Computed values

HISS gives Li2CoGeS4 (space group Pc) a theoretical widest gap near the Fermi level of 3.480 eV, a theoretical gap between filled and empty levels of 3.480 eV and a largest spin moment on one atom of 2.594 μB.

r2SCAN predicts that a neutral Al antisite on the Ni site in tetragonal Al4Cu2Ni (space group No. 139) (periodic cell with 28 atoms) has a density of states within about 0.4 eV of the Fermi level of 0.242 states/eV per atom.

HSE06 predicts that hexagonal ScLuO3 (space group No. 194) has a theoretical widest gap near the Fermi level of 4.802 eV and a theoretical gap between filled and empty levels of 4.802 eV.

r2SCAN+SOC predicts that rhombohedral WB2 (space group No. 166) has a volume of 10 Å³/atom. In the lab, WB2 (P6/mmm) shows a volume of 8.03 Å³/atom (diffraction).

r2SCAN predicts that In substituting for W in W2C (space group P-31m) (1 in 18) has a density of states within about 0.4 eV of the Fermi level of 0.476 states/eV per atom.

HSE06+D3(BJ) gives monoclinic HgCa2Br6 (space group No. 12) a theoretical band gap of 3.0 eV.

r2SCAN+SOC gives a neutral Sc-on-In antisite in ScPd5In2 (space group I4/mmm) (32-atom cell, from the pure elements) a formation energy of -1.1 eV.

PBEsol predicts that cubic Al4Lu3LaO12 (space group No. 229) has a volume of 10 Å³/atom.